Calculated properties

At the r2SCAN meta-GGA level, AlN (space group #148) shows a total magnetic moment per atom of 0.0 μB/atom. According to r2SCAN meta-GGA, Li2Fe3Ni18B6 (space group #166) has a volumetric mass density of 7.68 g/cm^3, a ΔE vs. competing phases of 46 meV per atom, a cohesive energy (E_coh) of 4.97 eV atom⁻¹ and an electronic DOS g(EF) of 0.54 per eV per atom. At the r2SCAN meta-GGA level, the VSbO5 (100) surface (space group #15) shows a surface energy per unit area of 0.8 J/m2. At the HSE06 hybrid DFT level, delafossite CuInO2 (space group #166) shows a calculated energy gap of 1.7 eV. According to r2SCAN meta-GGA, the carbon interstitial in La7Ni16 (space group #121) has a C–host binding energy for a single guest atom of 0.41 eV, a relaxation volume of one C interstitial of 13.8 Å³ and a net cell magnetic moment change ΔM for one added C atom of 0.00 Bohr magnetons. According to r²SCAN+rVV10, SrBe4SnO7 (space group P63mc) has an average volume per atom of 9 Å3/atom. At the r2SCAN meta-GGA level, Ni2PtAl3 (space group Cmmm) shows a calculated energy gap of 0.0 eV. According to r2SCAN meta-GGA, Y2FeGaO6 (space group #157) has a volumetric mass density of 5.36 g/cm^3, a ΔE vs. competing phases of 29 meV per atom and a cohesive energy (E_coh) of 6.17 eV atom⁻¹. At the r2SCAN meta-GGA level, Tl8W3O13 (space group #3) shows a formation enthalpy of -1.6 eV atom⁻¹. According to r2SCAN meta-GGA, Ni2SiP3 (space group #4) has an incompressibility of 146 GPa. According to HSE06 hybrid DFT, CuNb2O6 (space group #15) has a calculated minimum vertical gap between the valence and conduction bands of 3.79 eV, a volumetric mass density of 5.13 g/cm^3 and a ΔE vs. competing phases of 26 meV per atom. In the lab, CuNb2O6 (phase not stated) shows a density of 5.6 g/cm³. At the r²SCAN+U level, FeGa7(BAs4O16)(AsO4)5 (space group #1) shows an average volume per atom of 13 Å3/atom. According to r2SCAN meta-GGA, HfW3C4 (space group R3m) has an average volume per atom of 11 Å3/atom. At the r2SCAN meta-GGA level, Si4B4O7N4H2 (space group #2) shows a formation enthalpy of -2.0 eV atom⁻¹. According to HSE06 hybrid DFT, Cu5SbSiS7 (space group #1) has a calculated minimum vertical gap between the valence and conduction bands of 0.57 eV and a calculated band gap in the presence of spin-orbit coupling of 0.57 eV. According to r2SCAN meta-GGA, the Cs3BiS4 (120) surface (space group #62) has a surface energy per unit area of 0.2 J/m2. According to r²SCAN+D4, SbPSeS2 (space group #14) has a calculated minimum vertical gap between the valence and conduction bands of 2.09 eV. According to HSE06 hybrid DFT, ordered In0.5Al0.5F3 (space group #148) has a calculated energy gap of 7.8 eV. According to r2SCAN meta-GGA, Pt3ZnSi5 (space group C2/c) has a shear elastic modulus of 30 GPa and a modulus of elasticity of 84 GPa. According to r2SCAN meta-GGA, TlNbV2O8 (space group #57) has a volumetric mass density of 4.76 g/cm^3, a ΔE vs. competing phases of 49 meV per atom and a cohesive energy (E_coh) of 5.81 eV atom⁻¹. At the r2SCAN meta-GGA level, the Mg13InTe7Se7 (100) surface (space group #1) (remark: may be polar) shows a surface energy per unit area of 0.6 J/m2. According to r2SCAN meta-GGA, Eu2MoO6 (space group #15) has a formation enthalpy of -2.8 eV atom⁻¹. According to r2SCAN meta-GGA, the BaTe3O9 (001) surface (space group #11) has an IE (semilocal DFT) of 6.21 eV and an electron affinity Eea calculated with a semilocal XC functional of 3.88 eV. At the r²SCAN+rVV10 level, AlIrCl6 (space group #146) shows an average volume per atom of 22 Å3/atom. According to HSE06+D3, BiInF8 (space group #2) has a calculated minimum vertical gap between the valence and conduction bands of 4.48 eV, a calculated band gap in the presence of spin-orbit coupling of 4.48 eV, a volumetric mass density of 5.08 g/cm^3 and a ΔE vs. competing phases of 18 meV per atom. At the HSE06 hybrid DFT level, ordered Hg0.5Cd0.25Zn0.25Te (space group #160) shows a calculated energy gap of 0.6 eV. At the r2SCAN meta-GGA level, Na4RhH4F (space group #87) shows an average volume per atom of 14 Å3/atom. According to r2SCAN meta-GGA, CoIrSi2 (space group #11) has an average volume per atom of 13 Å3/atom. According to an estimate of Ce³⁺'s light (r²SCAN+U ΔSCF and a learned potential's force constants, scaled to measurement), Cs2NaGdH2F4 (space group #164) has an estimated Ce³⁺ 5d→4f emission energy of 1.98 eV. At the HSE06 hybrid DFT level, MgTa2O6 (space group #70) shows a calculated minimum vertical gap between the valence and conduction bands of 4.96 eV, a volumetric mass density of 7.13 g/cm^3 and a ΔE vs. competing phases of -51 meV per atom. Measurements on MgTa2O6 (P42/mnm) find an optical gap of 4.28 eV (at an unstated temperature, from the absorption edge in transmission, on a single crystal). At the r2SCAN meta-GGA level, HfSnO3 (space group #148) shows a volumetric mass density of 6.37 g/cm^3, a ΔE vs. competing phases of 119 meV per atom and a cohesive energy (E_coh) of 6.35 eV atom⁻¹. According to r2SCAN meta-GGA, the TiZn16Sn7Si8As32 (101) surface (space group #81) has a surface energy per unit area of 0.7 J/m2.